We ran PBEsol on NbWRuCu5 (space group Pmm2) and found that its volume is 13.1 Å³ per atom.
We ran r2SCAN on LaCoSn4 (space group Cmcm, orthorhombic) and found that its volume is 23.6 Å³ per atom.
We ran GAM on In2B2PAs3 (space group Cm, monoclinic) (+1.5% biaxial strain in the (010) plane) and found that its volume is 20.7 Å³ per atom.
We ran PET-OMat-S (machine-learned potential) on Ti2IrGa3 (space group R-3m, rhombohedral) and found that its volume is 15.6 Å³ per atom.
When Mn2Co3Au3 (space group Pmmm, orthorhombic) is calculated with HSE06 (remark: doubtful: it relaxed to a cell whose proportions differ from the given one's by over 8%), the volume is 15.2 Å³ per atom.
We ran SevenNet-l3i5 (machine-learned potential) on Fe4Pt6CoNi (space group P4/mmm, tetragonal) (at 4 GPa) and found that its volume is 13.4 Å³ per atom.
When ordered In0.25Al0.75S (space group P63mc, hexagonal) (+2% biaxial strain in the (0001) plane) is calculated with rev-vdW-DF2, the volume is 23.5 Å³ per atom.
When PtGe2SeTe2 (space group Imm2, orthorhombic) is calculated with r2SCAN, the volume is 25.4 Å³ per atom.
When Y2SnGeO7 (space group Cm, monoclinic) is calculated with MACE-MPA-0 (machine-learned potential), the volume is 15.4 Å³ per atom.
We ran PET-MAD-S 1.6 (machine-learned potential) on Ag2GeSSe2 (space group Cmc21, orthorhombic) and found that its volume is 24.3 Å³ per atom.
We ran r2SCAN on TiHf2VO8 (space group C222, orthorhombic) (+2% biaxial strain in the (100) plane) and found that its volume is 12.8 Å³ per atom.
We ran HSE06 on La2AgSi (space group Fm-3m) and found that its volume is 26.6 Å³ per atom.
We ran PET-OMat-S (machine-learned potential) on Ti4O5 (space group I4/m) and found that its volume is 10.2 Å³ per atom.
When VGa4 (space group Im-3m, cubic) is calculated with PBEsol, the volume is 18.9 Å³ per atom.
We ran PBEsol on WMoRuNi (space group Pmm2) and found that its volume is 13.7 Å³ per atom.
When Sr2ZrSnO6 (space group P4/mmm, tetragonal) is calculated with r2SCAN, the volume is 13.9 Å³ per atom.
Measurements on CdS (F-43m) find a volume of 24.81 Å³/atom (diffraction). When CdS (space group P42/mnm) is calculated with PBEsol, the volume is 26.1 Å³ per atom.
We ran r2SCAN on CaCdPH (space group P63mc, hexagonal) (+1% biaxial strain in the (0001) plane) and found that its volume is 19.3 Å³ per atom.
We ran PBEsol on MoV2N (space group P4/nmm, tetragonal) and found that its volume is 11.4 Å³ per atom.
When ordered AgAl0.5In0.5STe (space group C2, monoclinic) is calculated with r2SCAN, the volume is 27.3 Å³ per atom.
When SrY2Te4 (space group P2/m, monoclinic) is calculated with PET-OMAD-S (machine-learned potential), the volume is 35.4 Å³ per atom.
We ran r2SCAN+rVV10 on SnC2O4 (tin(II) oxalate) (space group C2/c, monoclinic) (-1% biaxial strain in the (001) plane) and found that its volume is 13.0 Å³ per atom.
When Pb3SnSe3Te (space group Amm2, orthorhombic) (-2% biaxial strain in the (001) plane) is calculated with GFN1-xTB (tight binding), the volume is 25.3 Å³ per atom.
We ran HSE06 on MgB2S4 (space group I4/m, tetragonal) and found that its volume is 17.4 Å³ per atom.